First-principles data

Calculations on lutetium incorporated on the niobium sublattice (LuNb) (12-fold site) in Nb5Se4 (I4/m) (1 out of 15) with r2SCAN yield a density of states within about 0.4 eV of the Fermi energy of 0.549 states/eV per atom.
Calculations on Ga substituting for Ge in PdGeSe4 (P-1) (1 in 6) with r²SCAN+D3(BJ) yield a density of states within about 0.4 eV of the Fermi energy of 0.341 states/eV per atom.
Calculations on Zn substituting for Ge in Fe6AlGe (P4/mmm) (1 in 4) with PBEsol yield a density of states within about 0.4 eV of the Fermi energy of 0.684 states/eV per atom, a spin polarization P close to the Fermi level of -26.64 %, a total spin moment per cell of 53.99 μ_B and a largest local magnetic moment (spin contribution) of 2.329 μ_B.
With WC, we obtain for Y3Li5 (Amm2) a density of states within about 0.4 eV of the Fermi energy of 1.060 states/eV per atom.
Calculations on Al2AgNi (Fm-3m) with HSE03 yield a density of states within about 0.4 eV of the Fermi energy of 0.209 states/eV per atom and an E_mix (ref. NiAl and AgAl, both Pm-3m) of 39.42 meV per atom.
With HISS, we obtain for SnSi15 (P3m1) a density of states within about 0.4 eV of the Fermi energy of 0.027 states/eV per atom.
With SOGGA, we obtain for Cu6TiGeSe8 (I-4m2) a density of states within about 0.4 eV of the Fermi energy of 0.534 states/eV per atom.
With BEEF-vdW, we obtain for a neutral vacancy on the molybdenum sublattice (VMo) (site 1 of 2) in Co3Ru3Mo2 (Amm2) (calculated in a cell of 32 atoms) a density of states within about 0.4 eV of the Fermi energy of 1.125 states/eV per atom.
With rVV10, we obtain for NiTaTe2 (Pmna) a density of states within about 0.4 eV of the Fermi energy of 0.488 states/eV per atom.
With r2SCAN, we obtain for palladium incorporated on the nickel sublattice (PdNi) in NiTi2B2 (P4/mbm) (1 out of 8) a density of states within about 0.4 eV of the Fermi energy of 0.566 states/eV per atom.
With HSE12s, we obtain for antimony incorporated on the germanium sublattice (SbGe) in Hf5Ge3 (P63/mcm) (1 out of 12) a density of states within about 0.4 eV of the Fermi energy of 0.413 states/eV per atom.
Calculations on indium incorporated on the silver sublattice (InAg) in Al7Ag2La2Sr (C2/m) (1 out of 6) with SG4 yield a density of states within about 0.4 eV of the Fermi energy of 0.404 states/eV per atom.
With r2SCAN, we obtain for B substituting for Cu in T′-La2CuO4 (I4/mmm) (1 in 5) a density of states within about 0.4 eV of the Fermi energy of 0.090 states/eV per atom.
With PBEsol, we obtain for CsCl-type MnV a density of states within about 0.4 eV of the Fermi energy of 0.507 states/eV per atom.
With r2SCAN, we obtain for aluminum incorporated on the gallium sublattice (AlGa) in SnGaRu2Sc4 (R-3m) (1 out of 4) a density of states within about 0.4 eV of the Fermi energy of 0.475 states/eV per atom.
Experimentally, CrN (Fm-3m) has an ordered moment of 2.4 μB (for Cr, in the orthorhombic phase below the Néel point, by neutron diffraction). With optB86b-vdW, we obtain for rock-salt CrN (Fm-3m) (remark: not the ground state) a density of states within about 0.4 eV of the Fermi energy of 1.001 states/eV per atom, a spin polarization P close to the Fermi level of 49.51 % and a largest local magnetic moment (spin contribution) of 1.981 μ_B.
Calculations on titanium incorporated on the platinum sublattice (TiPt) in 1T-PtTe2 (dopant: Ti, 11.1%) with r2SCAN yield a density of states within about 0.4 eV of the Fermi energy of 0.356 states/eV per atom.
With BLYP, we obtain for Sr3CaZn2 (P4/mmm) a density of states within about 0.4 eV of the Fermi energy of 0.825 states/eV per atom.
Calculations on W9Nb3S16Cl2Te6 (P3) (dopants on nearby sites) with r2SCAN yield a density of states within about 0.4 eV of the Fermi energy of 0.266 states/eV per atom.
Calculations on the neutral oxygen self-interstitial (O_i) in PbCoIrO6 (P312) (calculated in a cell of 27 atoms) with PBEsol yield a density of states within about 0.4 eV of the Fermi energy of 0.656 states/eV per atom, a spin polarization P close to the Fermi level of -1.85 % and a largest local magnetic moment (spin contribution) of 0.201 μ_B.
With PBEsol, we obtain for indium incorporated on the magnesium sublattice (InMg) in Zn4Cu2Mg (I4/mmm) (1 out of 4) a density of states within about 0.4 eV of the Fermi energy of 0.301 states/eV per atom.
With LDA, we obtain for a neutral zinc antisite on the iridium site (ZnIr) in ZnIr2Zr (Fm-3m) (calculated in a cell of 32 atoms) a density of states within about 0.4 eV of the Fermi energy of 0.278 states/eV per atom.
Calculations on yttrium incorporated on the tungsten sublattice (YW) in W2B (I4/mcm) (1 out of 16) with PBEsol yield a density of states within about 0.4 eV of the Fermi energy of 0.508 states/eV per atom.
With r2SCAN, we obtain for Mn substituting for Au in L12 AuCu3 (Pm-3m) (1 in 8) a density of states within about 0.4 eV of the Fermi energy of 0.297 states/eV per atom, a spin polarization P close to the Fermi level of -5.07 %, a total spin moment per cell of 3.978 μ_B and a largest local magnetic moment (spin contribution) of 4.030 μ_B.
Calculations on Ga2Ni4TiSc (P-6m2) with SCAN+rVV10 yield a density of states within about 0.4 eV of the Fermi energy of 0.640 states/eV per atom.
Calculations on Rh2CrSe4 (P-1) with EV93 yield a density of states within about 0.4 eV of the Fermi energy of 0.412 states/eV per atom and a largest local magnetic moment (spin contribution) of 3.191 μ_B.
With r2SCAN, we obtain for Ga2Mg5 (C2/c) a density of states within about 0.4 eV of the Fermi energy of 0.309 states/eV per atom.
Calculations on lithium incorporated on the silver sublattice (LiAg) in Ag6Sr2Ba (P6/mmm) (1 out of 18) with optPBE-vdW yield a density of states within about 0.4 eV of the Fermi energy of 0.424 states/eV per atom.
Calculations on cadmium incorporated on the palladium sublattice (CdPd) in CuPd2Sc (P4/mmm) (1 out of 16) with r2SCAN yield a density of states within about 0.4 eV of the Fermi energy of 0.471 states/eV per atom.
With HISS, we obtain for Ga3ZnPd2Ir4Fe2Ti4 (Fmm2) a density of states within about 0.4 eV of the Fermi energy of 0.282 states/eV per atom, a spin polarization P close to the Fermi level of 24.05 % and a largest local magnetic moment (spin contribution) of 2.729 μ_B.
With r2SCAN, we obtain for manganese incorporated on the nickel sublattice (MnNi) in ZnCuNiZr (F-43m) (1 out of 8) a density of states within about 0.4 eV of the Fermi energy of 0.659 states/eV per atom, a spin polarization P close to the Fermi level of -2.45 %, a total spin moment per cell of 3.415 μ_B and a largest local magnetic moment (spin contribution) of 3.972 μ_B.
Calculations on a neutral platinum antisite on the rhodium site (PtRh) in In2Pt5Rh (Pbam) (calculated in a cell of 32 atoms) with WC yield a density of states within about 0.4 eV of the Fermi energy of 0.776 states/eV per atom.